Simulation summary

DFT (LDA) run on NiPO4 (space group No. 109) finished: largest atomic spin magnetic moment = 0.804 μ_B
DFT-r2SCAN run on ordered K0.5Rb0.5UO3 (space group No. 225) finished: largest atomic spin magnetic moment = 0.884 μ_B
r²SCAN+rVV10 run on MgMnVP2O8F2 (space group P-1) finished: largest atomic spin magnetic moment = 3.778 μ_B
DFT-HSE06 run on BaMnWO6 (space group P312), (11-20) surface, 7.6 Å film finished: largest atomic spin magnetic moment = 2.724 μ_B
DFT-r2SCAN run on Li2MnF5 (space group No. 2) finished: largest atomic spin magnetic moment = 3.427 μ_B
TASK run on Sr2AuSb (space group No. 225), V_Au (q = 0), 32-atom supercell finished: largest atomic spin magnetic moment = 0.012 μ_B
DFT-PBEsol run on BaGeOsO6 (space group No. 149), Cu_i (q = 0), 27-atom supercell (remark: doubtful: differences from other cells or methods may come from unequal k-meshes, smearings or other settings) finished: largest atomic spin magnetic moment = 0.880 μ_B
r²SCAN+rVV10 run on CaCrF6 (space group No. 148) finished: largest atomic spin magnetic moment = 1.723 μ_B
DFT-HSE06 run on BaSr2RhO5 (space group No. 71), (100) face, 3.8 Å slab finished: largest atomic spin magnetic moment = 0.638 μ_B
HSE06+D3(BJ) run on HfZrVS6 (space group No. 146), freestanding sheet, 2-layer finished: largest atomic spin magnetic moment = 1.044 μ_B
HSE12s run on CuMn2Se4 (space group No. 141) finished: largest atomic spin magnetic moment = 4.292 μ_B
vdW-DF2 run on Ba3HfSn2O9 (space group P-3m1), In substituting for Sn, 1 in 6 finished: largest atomic spin magnetic moment = 0.050 μ_B
DFT-HSE06 run on LiEuO2 (space group Pnma), (100) surface, 5.6 Å film finished: largest atomic spin magnetic moment = 5.939 μ_B
HSE12 run on inverse spinel Fe3O4 finished: largest atomic spin magnetic moment = 4.199 μ_B; vs experiment: ordered moment = 4 μB (powder, for Fe, 298 K, A (tetrahedral) site, room temperature uncertain)
v2-sregTM run on UPO4Cl (space group No. 63) finished: largest atomic spin magnetic moment = 1.979 μ_B
TASK run on tetragonal SrTiO3 (space group I4/mcm), Re substituting for Sr, 1 in 8 finished: largest atomic spin magnetic moment = 2.784 μ_B
v2-sregTM run on VSb3Se8 (space group No. 166), freestanding sheet, 2-layer finished: largest atomic spin magnetic moment = 1.565 μ_B
TASK run on Zn14FeS6Se9 (space group No. 1) finished: largest atomic spin magnetic moment = 3.577 μ_B
DFT-PBEsol run on Ti2C, thin film exposing the (100) face, around 10 angstroms thick, outermost titanium swapped out for chromium (remark: doubtful) finished: largest atomic spin magnetic moment = 2.083 μ_B
DFT-PBEsol run on NaPrO2 (space group I41/amd), (001) surface, 5.4 Å film finished: largest atomic spin magnetic moment = 1.886 μ_B
HSE12 run on KFeMo2O8 (space group No. 164), (10-10) face, 4.9 Å slab (remark: doubtful: the cell's symmetry or starting geometry may have kept it from a lower structure) finished: largest atomic spin magnetic moment = 2.796 μ_B
DFT (LDA) run on MoOCl3 (space group No. 14) finished: largest atomic spin magnetic moment = 0.777 μ_B
LDA+U run on CoAs2O6 (space group No. 162) (remark: not the ground state) finished: largest atomic spin magnetic moment = 2.756 μ_B; vs experiment: ordered moment = 2.66 μB (for Co, low-temperature neutron powder diffraction)
DFT-PBEsol run on Cr2CoGaO6 (space group R3) finished: largest atomic spin magnetic moment = 2.456 μ_B
MS-B86bl run on Mn2CoAl (space group No. 216) finished: largest atomic spin magnetic moment = 3.559 μ_B
DFT-r2SCAN run on Ho2CN2O2 (space group No. 164) finished: largest atomic spin magnetic moment = 3.927 μ_B
HISS run on BaRhTeO6, thin film exposing the (11-20) face, thickness: approx. 8 Å, indexing: ordered cell, substitution: Se for outermost O finished: largest atomic spin magnetic moment = 0.497 μ_B
r²SCAN+rVV10 run on AgRhGeS4 (space group No. 74), V_Ge (q = 0), 28-atom supercell finished: largest atomic spin magnetic moment = 0.405 μ_B
DFT-r2SCAN run on delafossite CuAlO2 (space group No. 166), Bi_Cu, 1 out of 13 (remark: doubtful: two programs disagree under PBEsol) finished: largest atomic spin magnetic moment = 0.180 μ_B
DFT-HSE06 run on HfMoO4 (space group No. 65), (100) face, 13.4 Å slab finished: largest atomic spin magnetic moment = 1.272 μ_B
DFT (LDA) run on HfTi2Al2, thin film exposing the (100) face, thickness: approx. 7 Å, indexing: ordered cell, substitution: Mg for outermost Al finished: largest atomic spin magnetic moment = 0.001 μ_B
HSE06+D3(BJ) run on VBr2I (space group No. 63) finished: largest atomic spin magnetic moment = 1.944 μ_B